Computed values

crystal & space group & case & measured & functional & remark & result \\
\hline
V$_{2}$MgO$_{5}$ & Cmcm & - & - & DFT (LDA) & doubtful: it includes the strain energy of another functional's geometry & E$_{f}$ -2.8 eV/atom \\
HfO$_{2}$ & Pca2$_{1}$ & +1% uniaxial strain along [100] & unstrained HfO2 (monoclinic, P21/c): smallest direct gap = 5.61 eV (powder, 300 K, diffuse reflectance) & DFT (r2SCAN) & - & theoretical minimum direct band gap 5.147 eV \\
Ir$_{4}$GeSi & P4mm & - & - & PET-OMat-S (machine-learned potential) & - & E$_{f}$ -0.1 eV/atom \\
La6In2NO & Fm-3m & - & - & PET-OMAD-S (machine-learned potential) & - & cell volume per atom 26 Å³ per atom \\
SnGeSi$_{6}$ & Pmm2 & +1.5% shear strain between [010] and [001] & - & SevenNet-0 (machine-learned potential) & - & total energy per atom referenced to zero strain 0.602 meV per atom; τ$_{shear}$ 0.581 GPa \\
MgCdSSe & Pm & - & - & SCAN+rVV10 & - & conduction-band effective mass 0.21 m0 \\
Cr2Ru3Ir3 & Fmmm & - & - & WC & doubtful: it includes the strain energy of another functional's geometry & ΔH$_{mix}$ relative to CrIr$_{3}$ (Pm$\bar{3}$m) and CrRu$_{3}$ (Pm$\bar{3}$m) -23.78 meV per atom \\
HgSnS$_{2}$ & P3m1 & - & - & PET-MAD-S 1.6 (machine-learned potential) & - & cell volume per atom 28 Å³ per atom \\